[DFT (PBE)] orthorhombic PtSi (Pnma, no. 62), (010) slab, 7.2 Å thin film: N(E) within ~0.4 eV of EF = 0.396 states/eV per atom
[DFT (PBE)] high-temperature BLaO3, (010) slab, 10.3 Å thin film: ionization energy = 6.4 eV
[HSE03] LuScB2S6 (R-3), Y substituting for Lu, 1 in 4: calculated width of the largest electronic gap close to EF = 2.458 eV, calculated gap between the highest occupied and lowest unoccupied levels = 2.458 eV
[DFT (LDA)] Br3Cl3Cs2PbSn (Cmmm, no. 65) (remark: doubtful: it includes the strain energy of another functional's geometry): excess enthalpy over a mechanical mixture of P4/mmm Cs2PbSnBr6 and P4/mmm Cs2PbSnCl6 = 2.323 meV/atom
[hybrid DFT (HSE06)] Al3P2As (P3m1), (11-20) surface, 9.9 Å film: ionization energy = 6.0 eV
[hybrid DFT (HSE06)] Cd2S4SeZn3 (R3m, no. 160): calculated direct band gap = 2.423 eV
[DFT (LDA)] GeS2 (P42/nmc), sheet, 1 layer: cleavage energy Ecl = 0.3 J/m²
[DFT (r2SCAN)] AcN (P63mc), (10-10) surface, 3.7 Å film: surface energy = 0.7 J/m²
[DFT (PBE)] As3In8PSb4 (P3m1, no. 156): E_form = -0.1 eV atom⁻¹
[PET-OMat-S (machine-learned potential)] Al2GaInN4 (P-42m, no. 111), neutral indium-site vacancy (V_In), relative to the pure elements, supercell of 32 atoms: formation enthalpy = 5.6 eV
[DFT (PBE)] BCo2 (I4/mcm, no. 140), selenium atom occupying a boron lattice site (Se_B), 1-in-8 replacement: substitutional energy = 2.9 eV
[DFT (LDA)] NiPt (R-3m, no. 166), (10-10) slab, 6.2 Å thin film: vacuum work function = 5.6 eV
[HSE06@PBE] Cl2LiNa (R-3m, no. 166), (11-20) slab, 9.4 Å thin film: calculated band gap Eg = 5.9 eV
[PBE0@PBE] α-GeSe, 2D slab, 2-layer: electron affinity (EA) = 3.1 eV; vs measured: GeSe (Pnma): electron affinity = 4.27 eV (ionisation energy less the band gap)
[DFT (PBEsol)] Co2HfSi (P4/mmm, no. 123), (110) slab, 5.9 Å thin film: N(E) within ~0.2 eV of EF = 0.763 states/eV per atom
[rev-vdW-DF2] Pt3S2Se4 (C2/m, no. 12), antimony atom occupying a sulfur lattice site (Sb_S), 1-in-6 replacement (remark: doubtful: it includes the strain energy of another functional's geometry): substitutional energy = 0.6 eV
[DFT (LDA)] Ge5Si (Cm, no. 8), neutral silicon-site vacancy (V_Si), cell size N_atoms = 30: M_tot per cell = 0.000 Bohr magnetons, largest on-site spin moment = 0.000 Bohr magnetons
[rev-vdW-DF2] Bi4GeSnTe8 (C2/m, no. 12): unit-cell edge length a = 27.80 Å, unit-cell edge length b = 4.401 Å, cell length c = 7.643 Å, density = 7.305 g/cm³, ⟨dNN⟩ = 3.068 Å, β (conventional cell) = 95.41 degrees
[DFT (r2SCAN)] GeO5W (Cm, no. 8) (remark: doubtful: it includes the strain energy of another functional's geometry): E_form = -1.9 eV atom⁻¹
[PET-MAD-S 1.6 (machine-learned potential)] AsIn3PSb (Imm2, no. 44): VRH shear modulus G = 25.24 GPa, E_VRH = 65.51 GPa, Poisson's ratio from the Hill-averaged bulk and shear moduli = 0.298, HV (empirical estimate) = 3.812 GPa, polycrystalline longitudinal elastic wave velocity vl = 4.040 km s⁻¹, transverse sound velocity vt of the polycrystalline aggregate = 2.169 km s⁻¹
[DFT (PBEsol)] Al2As5Ga2In (Imm2, no. 44), tin atom occupying a gallium lattice site (Sn_Ga) (site 2 of 2), 1-in-6 replacement (remark: doubtful: it includes the strain energy of another functional's geometry): substitutional energy = 1.2 eV
[r²SCAN+D3(BJ)] HfS8TaZr2 (P2, no. 3), 2D slab, 1L nanosheet: N(E) within ~0.2 eV of EF = 0.341 states/eV per atom
[DFT (PBEsol)] CdCl4Rb2 (I4/mmm, no. 139), neutral cadmium-site vacancy (V_Cd), cell size N_atoms = 35: M_tot per cell = 2.001 Bohr magnetons, largest on-site spin moment = 0.187 Bohr magnetons
[PBE+D3(BJ)] BaC2MgO6 (R-3m, no. 166), (11-20) slab, 10.2 Å thin film: calculated band gap Eg = 3.8 eV